Crystal, Space group, Case, Method, Remark, Result, measured
CuAlTe2, Pm, "sheet, 1 layer", HSE06+D3, doubtful, calculated smallest valence-to-conduction band gap at the same k-point 1.871 eV, bulk CuAlTe2 (I-42d): band gap = 2.06 eV (approximate)
Ru₂Al₁₁Pb intermetallic, "P1, #1", distant dopant pair, HSEsol+SOC, "doubtful: the average over energy may be far from the value at the Fermi level itself, and can even change the other way", mean density of states in a window of roughly ±0.4 eV centred on EF 0.239 states/eV per atom, -
GaAlAsSb (010), "Pmm2, #25", film 6.3 angstroms in thickness, HSE06, -, calculated smallest valence-to-conduction band gap at the same k-point 1.089 eV, -
zinc molybdenum oxide ZnMoO₄, "P2₁/c, #14", -, HLE17, -, calculated band-gap energy 4.47 eV, "ZnMoO4 (P2/c): optical gap = 3.17 eV (at an unstated temperature, by optical absorption, on a powder of microcrystals)"